DFT results

crystal; symmetry; system; method; remark; result; measured
BaAg2SiS4; I222, orthorhombic; -; r2SCAN+rVV10; -; "density ρ 4.67 g/cm^3; energy relative to competing phases -25 meV/atom; crystal binding energy relative to isolated atoms 4.28 eV/atom"; -
rutile VO2; -; -; GGA-PBEsol; -; magnetic moment 0.33 μB/atom; -
ordered Mg0.5Cd0.5O; R-3m, rhombohedral; -; HSE; -; "computed min. direct gap 3.44 eV; computed E_gap with SO coupling 2.95 eV; density ρ 6.28 g/cm^3; energy relative to competing phases 60 meV/atom"; -
LiCaYMgS4; P2/m; -; a fit to the RPA's screening (on r2SCAN's bands); -; screening parameter 1.28 Å⁻¹; -
(NH4)6K3Mg7Ru2F27; P-3, trigonal; -; HSE; -; computed band-gap energy 4.19 eV; -
Ta3Ru8Al5; Pm-3m, cubic; -; r²SCAN; -; "density ρ 10.86 g/cm^3; energy relative to competing phases -8 meV/atom; crystal binding energy relative to isolated atoms 6.58 eV/atom; N(EF) 0.22 per eV per atom"; -
TlInS2; R-3m; -; HSE; -; magnetic moment 0.00 μB/atom; -
ThCu2Si2; I4/mmm; (112) surface; r²SCAN; -; electron work function 4.32 eV; -
CaLa2O2; I4/mmm, tetragonal; -; r²SCAN; -; "maximum local magnetic moment 0.16 μB; spontaneous magnetization 0.09 T; magnitude of the spin polarisation P at the Fermi energy 1 %"; -
HgSe; P1, triclinic; spin polarization neglected; r2SCAN+rVV10; -; volume per atom 29.6 Å^3/atom; HgSe (F-43m): volume 27.98 Å³/atom (diffraction)
TaNbO5; Pnma, orthorhombic; (2 0 1) slab; r²SCAN; may be polar; surface energy per unit area 1.33 J/m²; -
BaMgSe2; Pnma, orthorhombic; (1 0 1) slab; r²SCAN; -; ionization energy 4.72 eV; -
Ag7MnHfV7F48; C2/m, monoclinic; -; r2SCANh; -; volume per atom 15.4 Å^3/atom; -
CsNdTe2; R-3m, rhombohedral; -; r²SCAN; -; K0 27 GPa; -
PbMgO3; R-3, rhombohedral; -; HSE; -; computed min. direct gap 2.62 eV; -
In2Ga13SbO24; P1, triclinic; -; r2SCANh; -; computed band-gap energy 2.16 eV; -
Rb2Zn3Se4; Ibam, orthorhombic; -; HSE; -; "computed min. direct gap 3.05 eV; density ρ 4.54 g/cm^3; energy relative to competing phases -18 meV/atom"; -
Ba2Mo2O4(OH)F7; P1, triclinic; -; r²SCAN; -; computed band-gap energy 3.93 eV; -
Ag2ZrSiO5; Pnna; -; r²SCAN; -; "density ρ 5.97 g/cm^3; energy relative to competing phases 78 meV/atom; crystal binding energy relative to isolated atoms 5.60 eV/atom"; -
Sr3Ir2O7; C2/c; (100) surface; r²SCAN; -; adsorption energy of the undissociated H2 molecule with the r²SCAN meta-GGA -0.09 eV; -
AgI; Pnma, orthorhombic; point defect H_{i}; r2SCAN, against HSE06's band edges; relaxed again to a c axis 14% longer than its try's; "EC − ED 1.07 eV; acceptor ionization energy ΔEA from the valence band edge 1.32 eV; ionisation energy of the defect's deepest level with respect to the closer band edge 1.07 eV; H⁺ interstitial formation energy at the valence band edge 0.90 eV"; -
FeCo5Si2; P4/mmm, tetragonal; -; r²SCAN; -; "maximum local magnetic moment 2.99 μB; spontaneous magnetization 1.32 T; magnitude of the spin polarisation P at the Fermi energy 15 %; energetic preference for ferromagnetism over the lowest-lying alternative ordering 81 meV per magnetic atom"; -
CaCdBe(SO4)F4; Pmma, orthorhombic; (0 0 1) slab; r²SCAN; -; surface energy per unit area 0.52 J/m²; -
hcp Mg; -; dilute P dopant; GGA-PBEsol; -; "heat of solution of phosphorus on the magnesium sublattice -0.10 eV; heat of solution of phosphorus on the magnesium sublattice at the solubility limit 1.54 eV; relaxation volume of P on the Mg site -14.2 Å3"; -
Sr10PbBi4HfO24; P-1, triclinic; -; r²SCAN; -; "energy relative to competing phases 6 meV/atom; crystal binding energy relative to isolated atoms 4.96 eV/atom"; -
Ti19V4O48; C2/m, monoclinic; -; r2SCAN+U; -; computed band-gap energy 1.93 eV; -
inverse Heusler Sc2FeSi; -; -; r2SCAN+rVV10; -; volume per atom 15.2 Å^3/atom; -
double perovskite Ca3WO6; -; -; r²SCAN; -; enthalpy of formation -3.06 eV/atom; formation enthalpy -2930.5 kJ/mol, or -3.0372 eV/atom (298 K)
Hf3Pd3Sb4; I-43d; interstitial H; r²SCAN; -; "binding energy of an extra hydrogen atom to the host lattice -1.21 eV; volume occupied by a single inserted H atom 4.8 Å3; total magnetic moment of the cell with one extra H atom relative to the pristine cell 0.00 μB"; -
Fe3Al13; R3c; -; r²SCAN; -; "modulus of elasticity in shear 73 GPa; Young's modulus 185 GPa"; -
AuHf30SbC15Br29; Cm; -; r²SCAN; -; volume per atom 22.8 Å^3/atom; -
Cu2CdSiS4; I-42m, tetragonal; (0 0 1) slab; r²SCAN; -; ionization energy 5.11 eV; -